Simulation summary

Crystal & Symmetry & expt. & Functional & Remark & Result \\
\hline
MgMoN$_2$ & P6$_3$/mmc, no. 194 & - & r2SCANh & - & theoretical direct gap E$_g$^dir 2.35 eV; theoretical band gap including spin-orbit coupling 1.28 eV; calculated density 6.44 g/cm^3; ΔE vs. competing phases -228 meV/atom \\
BaNd$_2$S$_4$ & Pnma, no. 62 & - & DFT-HSE06 & 4f levels left out & theoretical direct gap E$_g$^dir 2.47 eV; theoretical band gap including spin-orbit coupling 2.45 eV \\
Cs$_3$Na(O$_2$)$_4$ & I-42m, no. 121 & - & DFT-HSE06 & - & theoretical direct gap E$_g$^dir 2.53 eV \\
Sm$_2$Te$_3$ & Pnma, no. 62 & band gap 0.7 eV & DFT-HSE06 & 4f levels left out & theoretical direct gap E$_g$^dir 0.38 eV \\
Tb2Ti2O7 & Fd-3m & - & DFT-HSE06 & 4f levels left out & theoretical direct gap E$_g$^dir 4.52 eV \\
chalcopyrite AgAlS$_2$ & - & band gap 3.19 eV (single crystal, 300 K, thermoreflectance), band gap 3.19 eV (the energy of the direct band-edge exciton, at 300 K, by thermoreflectance spectroscopy, on a single crystal) & DFT-HSE06 & - & theoretical direct gap E$_g$^dir 3.17 eV; theoretical band gap including spin-orbit coupling 3.16 eV \\
stannite Cu$_2$ZnSiTe$_4$ & I-42m, no. 121 & band gap 1.47 eV (stannite, 300 K, direct) & DFT-HSE06 & - & theoretical direct gap E$_g$^dir 1.16 eV \\
Bi2Se2S & R-3m & - & DFT-HSE06 & - & theoretical direct gap E$_g$^dir 0.66 eV \\